Computed values

| formula | space group | case | theory | remark | result | experimental value |
|---|---|---|---|---|---|---|
| sodium silver chloride (NaAgCl<sub>6</sub>) | P-1 | Br-for-Cl substitution (3-fold site), 1-in-24 replacement | HSE06+D3(BJ) | - | computed widest gap near the Fermi level 2.364 eV; computed gap between filled and empty levels 1.961 eV | - |
| ZnPS<sub>3</sub> | R-3 | - | DD-r2SCANH | - | computed widest gap near the Fermi level 3.703 eV; computed gap between filled and empty levels 3.703 eV | ZnPS3 (C2/m): optical gap = 3.3 eV (taking the gap as direct, at room temperature, from a Tauc plot of absorption, on a single crystal) |
| In<sub>2</sub>GaBP<sub>4</sub> | Pm | neutral F in an interstitial position, 32 atoms/cell | PBEsol | - | computed widest gap near the Fermi level 0.514 eV; computed gap between filled and empty levels 0.000 eV | - |
| YWN3 | R3c | neutral Y vacancy, 40-atom cell | DD-r2SCANH | - | computed widest gap near the Fermi level 1.381 eV; computed gap between filled and empty levels 0.584 eV; net spin moment of the cell 3 μB; largest spin moment on one atom 0.506 μB | - |
| calcium metavanadate (CaV<sub>2</sub>O<sub>6</sub>) | C2/m | Ti-for-vanadium substitution, 1-in-6 replacement | HSE06 | - | computed widest gap near the Fermi level 2.736 eV; computed gap between filled and empty levels 1.805 eV; net spin moment of the cell 1 μB; largest spin moment on one atom 0.540 μB | - |
| potassium barium bismuth hydride (K<sub>2</sub>BaBiH) | P2/m | - | HSE06 | - | computed widest gap near the Fermi level 1.011 eV; computed gap between filled and empty levels 1.011 eV | - |
| Na<sub>2</sub>ZnGe<sub>2</sub>S<sub>6</sub> | Cc | Li-for-Na substitution (6-fold site), 1-in-8 replacement | DD-r2SCANH | - | computed widest gap near the Fermi level 4.251 eV; computed gap between filled and empty levels 4.251 eV | undoped Na2ZnGe2S6 (Cc): band gap = 3.25 eV |
| Na<sub>3</sub>LiCa<sub>2</sub>N<sub>2</sub>I<sub>2</sub> | Fmmm | Sb-for-Ca substitution, 1-in-6 replacement | HSE06 | - | computed widest gap near the Fermi level 1.179 eV; computed gap between filled and empty levels 1.179 eV; net spin moment of the cell 1 μB; largest spin moment on one atom 0.216 μB | - |
| Pb2CdS3 | Immm | neutral S vacancy (site 2 of 2), 30-atom cell | r2SCAN50 | - | computed widest gap near the Fermi level 2.019 eV; computed gap between filled and empty levels 2.019 eV | - |
| potassium thorium oxide (K<sub>4</sub>ThO<sub>4</sub>) | C2/m | neutral O self-interstitial, 27 atoms/cell | DD-RSH-CAM | doubtful | computed widest gap near the Fermi level 2.641 eV | - |
| Cd3Zn3Se5Te | P3m1 | - | PBEsol | - | computed widest gap near the Fermi level 0.386 eV; computed gap between filled and empty levels 0.386 eV | - |
| InGa3AlN5 | Imm2 | - | HSE06 | - | computed widest gap near the Fermi level 2.473 eV; computed gap between filled and empty levels 2.473 eV | - |
| calcium indium lead chloride (CaIn<sub>2</sub>PbCl<sub>6</sub>) | R3 | neutral In self-interstitial, 30 atoms/cell | PBEsol | doubtful: the moment doesn't fit the electron count, so bands are partly filled on this k-mesh | computed widest gap near the Fermi level 0.811 eV; computed gap between filled and empty levels 0.000 eV | - |
| cubic cesium silver iron chloride | - | neutral Cl vacancy, 40 atoms/cell | HSE06 | not the ground state; doubtful: the run may have ended in a false, metastable or unconverged electronic or spin state | computed widest gap near the Fermi level 0.728 eV; computed gap between filled and empty levels 0.000 eV; largest spin moment on one atom 4.167 μB | undoped Cs2AgFeCl6 (cubic double perovskite, Fm-3m): band gap = 1.6 eV (UV-Vis diffuse reflectance) |
| RuAsTe | P-1 | - | sX-LDA | - | computed widest gap near the Fermi level 1.476 eV; computed gap between filled and empty levels 1.476 eV | - |
| SrHfO3 | Cmcm | Cd substituting for Sr (8-fold site), 1 in 8 | HSE06 | - | computed widest gap near the Fermi level 4.887 eV; computed gap between filled and empty levels 4.887 eV | undoped SrHfO3 (cubic perovskite, Pm-3m): band gap = 6.1 eV |
| In<sub>3</sub>PAs<sub>2</sub> | Pm | Zn-for-In substitution (site 4 of 6), 1-in-12 replacement | TM | - | computed widest gap near the Fermi level 0.276 eV; computed gap between filled and empty levels 0.000 eV | undoped In3PAs2 (alloy, F-43m): band gap = 0.7 eV (0 K, transmission edge and photoluminescence) |
| Cd<sub>5</sub>S<sub>2</sub>Te<sub>3</sub> | Imm2 | neutral Cd vacancy (next to 4 Te), 30 atoms/cell | HSE06 | doubtful: the k-mesh, or the interpolation on it, may be too coarse | computed widest gap near the Fermi level 1.074 eV | - |
| Mo<sub>2</sub>S<sub>2</sub>SeTe | P-6m2 | - | HSE06+D3(BJ) | - | computed widest gap near the Fermi level 0.607 eV; computed gap between filled and empty levels 0.607 eV | - |
| palladium zinc oxide (Pd<sub>3</sub>Zn<sub>2</sub>O<sub>8</sub>) | C2/m | - | r2SCANh | - | computed widest gap near the Fermi level 2.104 eV; computed gap between filled and empty levels 2.104 eV | - |
| Sc<sub>2</sub>BiSbTe<sub>6</sub> | P1 | - | r2SCAN+D3(BJ) | - | computed widest gap near the Fermi level 0.807 eV; computed gap between filled and empty levels 0.807 eV | - |
| magnesium cadmium mercury sulfide (MgCd<sub>2</sub>Hg<sub>2</sub>S<sub>5</sub>) | Imm2 | - | HSE06 | - | computed widest gap near the Fermi level 1.530 eV; computed gap between filled and empty levels 1.530 eV | - |
| silver cadmium aluminum selenide (AgCd<sub>2</sub>AlSe<sub>4</sub>) | I-42m | - | HSE06 | - | computed widest gap near the Fermi level 1.823 eV; computed gap between filled and empty levels 1.823 eV | - |
| AuI | C2/m | neutral Au vacancy (site 2 of 2), 32-atom cell | rVV10 | - | computed widest gap near the Fermi level 1.029 eV; computed gap between filled and empty levels 0.000 eV | - |
| yttrium scandium indium nitride (Y<sub>2</sub>Sc<sub>3</sub>In<sub>3</sub>N<sub>8</sub>) | P-4m2 | P-for-N substitution (next to 2 In, 2 Sc and 2 Y), 1-in-16 replacement | HSEsol | - | computed widest gap near the Fermi level 0.750 eV; computed gap between filled and empty levels 0.750 eV | - |
| Li6Nb2O7 | P-1 | P substituting for O (site 3 of 4), 14.3% P | vdW-DF3-opt2 | - | computed widest gap near the Fermi level 1.069 eV; computed gap between filled and empty levels 0.000 eV | - |
| scandium indium aluminum nitride (Sc<sub>4</sub>In<sub>2</sub>AlN<sub>7</sub>) | C2/m | - | r2SCAN+D3(BJ)-ATM | - | computed widest gap near the Fermi level 1.355 eV; computed gap between filled and empty levels 1.355 eV | - |
| spinel cadmium indate | - | Zn-for-In substitution, 1-in-16 replacement | LDA | - | computed widest gap near the Fermi level 0.741 eV; computed gap between filled and empty levels 0.000 eV | - |
| Cu2CdSnTe4 | I-42m | Se substituting for Cd, 1 in 4 | B3LYP | - | computed widest gap near the Fermi level 0.974 eV; computed gap between filled and empty levels 0.974 eV | - |
| chalcopyrite-type CuPN<sub>2</sub> | - | - | BEEF-vdW | - | computed widest gap near the Fermi level 2.006 eV; computed gap between filled and empty levels 2.006 eV | - |
| Cd2Zn2Se3Te | Cm | As substituting for Se (site 1 of 6), 1 in 12 | r²SCAN | - | computed widest gap near the Fermi level 0.904 eV; computed gap between filled and empty levels 0.000 eV | - |
| potassium bismuthate (KBiO<sub>3</sub>) | Pn-3 | neutral O vacancy (2-fold site), 60 atoms/cell | HISS | doubtful: the k-mesh, or the interpolation on it, may be too coarse | computed widest gap near the Fermi level 1.916 eV | undoped KBiO3 (phase not stated): band gap = 2.04 eV |